First-principles data

NaCaP (P-62m) / r2SCAN0 / static permittivity 16.6
CrB-type LaGa, wavelength: 633, thickness: 10 / PBEsol / least plasma energy over polarisations 2.54 eV / ratio of the second-greatest to the greatest of the three principal plasma energies 0.88 / reflectance at 633 nm 59 % / plasmonic quality −ε1/ε2 at 633 nm 0.03 / lightness L* 83 / redness a* -5
CuCd2GaTe4 (I-42m) / r2SCAN / electronic permittivity by r2SCAN 9.54
Ti2V3C4 (C2/m) / r2SCAN / transmittance of daylight through a film 10 nm thick 25 % / reflectance at 633 nm 53 % / redness a* less yellowness b* -2.7
NaNbS2 (P63/mmc) / r2SCAN / energy of formation -1.44 eV/atom
CaRh2O4 (Pnma) / PBE0 / volume 10.7 Å³/atom; vs measured: volume 10.48 Å³/atom (diffraction)
Ti2Sn3O10 (Cmm2) / r2SCAN / density 5.92 g/cm³ / energy above competing phases 32 meV/atom / cohesive energy 5.56 eV/atom
In2GeS (I-42d) / r2SCAN+rVV10 / lattice thermal conductivity in its best direction at 300 K by the Boltzmann equation in r2SCAN 8.62 W/(m K)
Sc4AsTe3 (Pm-3m) / r2SCAN / shear modulus 40 GPa / Young's modulus 101 GPa
Ba2Ag3InSn4 (112) surface (P-4m2) / r2SCAN / work function 3.90 eV
Ba2Cd3Sn (Fmmm) / r2SCAN / density 6.08 g/cm³ / energy above competing phases 18 meV/atom / cohesive energy 2.26 eV/atom / states at Fermi level 0.57 per eV per atom
MnSb3 (111) surface (Im-3) / r2SCAN / work function 4.39 eV
FeSi3 (010) surface (P21/m), non-spin-polarized / r2SCAN / surface energy 1.61 J/m2
MnGaSnO5 (Pnnm) / PBEsol+DMFT at 600 K with no U on the anions / photon energy at which an insulator's absorption reaches 5 per μm by DMFT 3.0 eV / absorption coefficient at 633 nm by DMFT 1.0 per μm / reflectance at 633 nm by DMFT 13 % / gap of the paramagnet in DMFT's optics 1.3 eV / solar absorptance of an insulator's 200 nm film by DMFT 23 %
Zr5Pb3Si (P63/mcm) / r2SCAN / bulk modulus 109 GPa
4H-carborundum / r2SCAN / lattice thermal conductivity in its best direction at 300 K by the Boltzmann equation in r2SCAN 429.60 W/(m K) / rise in the lattice thermal conductivity in r2SCAN at 300 K with one isotope of each element 12.8 %
rocksalt calcium monosulfide / PBE0 / band gap by PBE0 4.11 eV; vs measured: band gap 4.41 eV
Pb2TiO(AsO4)2 (P21/c) / HSE06 / volume 13.8 Å³/atom
LiSrN (P42/mmc) / HSE06 / calculated least direct gap 1.77 eV
V5O12 (P21/c) / r2SCAN+U (remark: the magnetic order is undecided) / largest atomic moment 0.69 μB / magnetisation 0.05 T / lead of parallel spins over the best other order 0.0 meV per magnetic atom
LiMgP (P-43m), (110) surface / r2SCAN / surface energy 0.78 J/m2
Sc3BO6 (Pnma) / DD-RSH-CAM / calculated excess of the least direct gap over the band gap by DD-RSH-CAM 0.22 eV
W2Fe21C6 (Fm-3m) / r2SCAN / energy of formation 0.14 eV/atom
BiInO2 (10-11) surface (P63/mmc) / r2SCAN+rVV10 / surface energy 0.95 J/m2